compound	space group	system	method	remark	result	measured
BiSbTa2O4S4	-	sheet	PBEsol	doubtful	CBM depth below vacuum 4.0 eV	-
BaO9Sn3Sr2	P4/mmm, no. 123	ε_biax = +3% in the (001) plane, all other strains zero	PBE	doubtful: the gap is so narrow that the bands may be inverted	hole conductivity effective mass (directional harmonic mean) 1.118 m₀	-
MoReS2Te2	Imm2, no. 44	-	r2SCAN	-	cell volume per atom 22 Å³/atom	-
AsCd2MgP	P3m1, no. 156	ε = +3.6% along [11-20], all other strain components zero	MACE-MPA-0 (machine-learned potential)	without LO-TO splitting	highest-frequency Γ mode without LO–TO splitting 196 cm⁻¹	-
CHf2Si	Pmmn, no. 59	external pressure of 3 GPa	WC	-	DOS within ~0.2 eV of EF 0.260 states/eV per atom	-
LiRu2Tl	I4/mmm, no. 139	-	PBEsol	-	magnetization M 0.3 Bohr magnetons per atom	-
dihafnium sulfide (Hf2S)	P63/mmc, no. 194	external pressure of 8 GPa	PET-MAD-S 1.6 (machine-learned potential)	without LO-TO splitting	highest-frequency Γ mode without LO–TO splitting 344 cm⁻¹	-
AlGaLi2O4	C2/m, no. 12	(001) plane strained biaxially by +3%	r2SCAN	-	computed band gap 5.4 eV	-
YLuO3	P3m1	-3% biaxial strain in the (0001) plane	r2SCAN	-	hole conductivity effective mass (directional harmonic mean) 0.959 m₀; average in-plane normal stress (+ tensile, − compressive) -10.22 GPa	-
CSiTaW	R3m, no. 160	-	revTPSS	doubtful: it includes the strain energy of another functional's geometry	E_f -0.2 eV atom⁻¹	-
AlAsGaP	Pmm2, no. 25	-	HSE06@PBE	-	computed lowest direct bandgap 2.145 eV	-
MgO2Sn	P21/m, no. 11	-	r²SCAN+rVV10	-	computed band gap 1.9 eV	-
AsBi2SbSe3Te3	-	free-standing 2D crystal, under an in-plane biaxial strain of +2%	PBEsol	doubtful	hole conductivity effective mass (directional harmonic mean) 0.886 m₀	-
hexagonal magnesium diboride	-	uniaxial strain ∥ [1-100]: +3%	PBE	-	cell volume per atom 10 Å³/atom	unstrained MgB2 (P6/mmm): volume 9.68 Å³/atom (diffraction)
rock-salt tin antimonide	Fm-3m, no. 225	(001) plane strained biaxially by +3%	r2SCAN	-	cell volume per atom 30 Å³/atom	unstrained SnSb (Fm-3m): volume 28.79 Å³/atom (diffraction)
F6K2MgNi	P4/mmm, no. 123	-	PBE+U	-	computed k-mesh bandgap (can be wider than the actual bandgap, values under 0.1 eV given as 0) 5.93 eV	-
BaCaO6Ti2	Pm, no. 6	external pressure of 8 GPa	PW91	-	hole conductivity effective mass (directional harmonic mean) 1.192 m₀	-
Cd4Hg2S3Se3	P3m1, no. 156	-	PBEsol	-	cell volume per atom 27 Å³/atom	-
ordered HfS0.5Se1.5	P3m1, no. 156	-	PBE+D3(BJ)	doubtful: the gap is so narrow that the bands may be inverted	hole conductivity effective mass (directional harmonic mean) 0.263 m₀	-
ordered Mg0.5Hg0.5S	R3m, no. 160	-	PET-MAD-S 1.6 (machine-learned potential)	-	C44 14.91 GPa	-
SnTiSSe3	P3m1	-	r²SCAN+D3(BJ)	doubtful: the gap is so narrow that the bands may be crossed or inverted	computed lowest direct bandgap 0.392 eV	-
KPZn	P63/mmc, no. 194	(0001) plane strained biaxially by -1%	PET-OMat-S+D3(BJ) (machine-learned potential)	-	wavenumber of the lowest-lying optical phonon at the Brillouin zone centre (negative if imaginary) 60.40 cm⁻¹	-
Fe	Fm-3m	-	PBE	-	DOS within ~0.2 eV of EF 1.478 states/eV per atom; ⟨vF⟩ 3.766 10⁵ m/s; spin polarisation of the electronic states near the Fermi level 13.28 %; GH 141.7 GPa; VRH-averaged elastic modulus E 348.8 GPa; energy relative to bcc 147.9 meV per atom	Fe (Im-3m): shear modulus 81.6 GPa (293 K, soft); Fe (α, Im-3m): Young's modulus 210 GPa (293 K)
MgZnO2	R-3m	-	PBE	-	GH 76.50 GPa; VRH-averaged elastic modulus E 197.7 GPa; relative energy vs. the Cm polymorph 43.05 meV per atom; speed of sound (shear waves, polycrystal) 3.870 km/s; θD from the mean sound velocity 599.0 K	-
Al3BiSb2	I-4m2, no. 119	-	PBE	-	cell volume per atom 31 Å³/atom	-
aluminum arsenide (AlAs)	-	(001) plane strained biaxially by -0.5%	PBE	-	hole conductivity effective mass (directional harmonic mean) 0.229 m₀; strain-induced change in total energy 0.415 meV per atom; average in-plane normal stress (+ tensile, − compressive) -0.542 GPa	-
AlCu2GaSe4	I-4, no. 82	-	LAK	doubtful: it includes the strain energy of another functional's geometry	E_f -0.7 eV atom⁻¹	-
Cu2GaAlO4	P2/m	-	MACE-MPA-0 (machine-learned potential)	-	cell volume per atom 11 Å³/atom	-
T1-phase sodium niobate	-	(001) plane strained biaxially by -4.5%	PET-MAD-S 1.6 (machine-learned potential)	-	strain-induced change in total energy 47.48 meV per atom; average in-plane normal stress (+ tensile, − compressive) -15.77 GPa	-
NiPS3	C2/m	-0.5% biaxial strain in the (001) plane	HSE06	-	computed lowest direct bandgap 2.987 eV; maximum atom-resolved spin moment 1.490 μB	unstrained NiPS3 (monoclinic layered honeycomb, C2/m): ordered moment 1.05 μB (for Ni, quoted from earlier experiment); unstrained NiPS3 (monoclinic layered, C2/m): band gap 1.8 eV (single crystal, spectroscopic ellipsometry)
Al2LaO6Y	I-42m, no. 121	uniaxial strain ∥ [100]: -2.4%	PBEsol	-	c-axis length 7.606 Å; ρ 6.083 g/cm³; mean distance to the closest neighbouring atom 1.985 Å; shortest Al nearest-neighbour distance 1.874 Å; longest Al–neighbour distance in the first coordination sphere 1.903 Å; mean lateral strain ε_lat 0.571 %	-
ordered GaP0.25As0.75	P3m1, no. 156	external pressure of 1.5 GPa	HSE06@PBE	-	computed band gap 1.3 eV	GaP0.25As0.75 (alloy, F-43m): band gap 1.72 eV (film, photoluminescence)